DFT results

O3SrTi (space group P6_3/mmc), (0001)-plane biaxial strain: +2.4%
functional: GGA-PBE
mean electron mass: 0.67 electron masses
measured: O3SrTi (Pm-3m): electron mass = 1.5 mₑ (a cyclotron mass, at a low temperature, by quantum oscillations, on electron-doped single crystals)

F6IrTl3 (space group Fm-3m)
functional: SevenNet-l3i5 (machine-learned potential)
energy of formation: -1.66 eV per atom